First-principles data

compound & space group & system & method & cell volume per atom [A^3/atom] & experiment \\
\hline
BiLiF$_{4}$ & I4$_{1}$/amd & - & PBEsol & 13 & BiLiF4 (I41/a): volume 13.25 Å³/atom (diffraction) \\
HgZn$_{2}$PbSe$_{2}$Te$_{2}$ & Cm & - & HSE06 & 30 & - \\
Ta3Si4 & I4/mmm & - & PBEsol & 15 & - \\
Sn$_{8}$TiHf$_{3}$ & P422 & - & r²SCAN & 25 & - \\
CdZnS2 & P-4m2 & - & optPBE-vdW & 23 & - \\
InCu$_{3}$Mg$_{4}$ & P4/mmm & - & r²SCAN & 17 & - \\
Sn$_{5}$Si$_{3}$ & Amm2 & - & HISS & 28 & - \\
Al$_{4}$InN$_{5}$ & Imm2 & biaxial ε$_{∥}$ = -1%, (001) plane & PET-MAD-S 1.6 (machine-learned potential) & 11 & - \\
Ag2CdSiSe3Te & Cm & -1.5% biaxial strain in the (100) plane & HSE06 & 27 & - \\
Ba$_{2}$PI & R3m & - & PET-OMAD-S (machine-learned potential) & 39 & - \\
SrClBr & P4/nmm & - & BLYP & 34 & - \\
GaIrMg & I4mm & biaxial ε$_{∥}$ = +2%, (001) plane & BLYP & 16 & - \\
Al$_{2}$Ga$_{3}$P$_{3}$Sb$_{2}$ & Imm2 & biaxial ε$_{∥}$ = -2%, (001) plane & r²SCAN & 23 & - \\
CuSi & Immm & - & HSE06 & 14 & - \\
Sn$_{2}$PtCuSr & I-4m2 & - & PBEsol & 23 & - \\
Zn$_{3}$Hg$_{2}$S$_{2}$Te$_{3}$ & R3m & biaxial ε$_{∥}$ = -1%, (10-10) plane & PBEsol & 26 & - \\
LaScO3 & R-3 & - & r2SCAN+D3(BJ) & 14 & LaScO3 (Pnma): volume 13.31 Å³/atom (diffraction) \\
BiTeF & P6$_{3}$mc & biaxial ε$_{∥}$ = -1%, (0001) plane & r²SCAN & 28 & - \\
LuAcSe$_{3}$ & Cmcm & - & OFR2 & 27 & - \\
KH$_{2}$N & P2$_{1}$/m & - & r²SCAN & 13 & volume 13.86 Å³/atom (diffraction) \\
rock-salt ZrN & Fm-3m & - & HISS & 12 & volume 11.99 Å³/atom (diffraction) \\
NiSrBr$_{6}$ & R-3m & - & r²SCAN & 30 & - \\
alpha-cristobalite GeO2 & P41212 & - & AM05 & 16 & GeO2 (P42/mnm): volume 9.20 Å³/atom (diffraction) \\
Cu5Ag & P-6m2 & - & HISS & 13 & - \\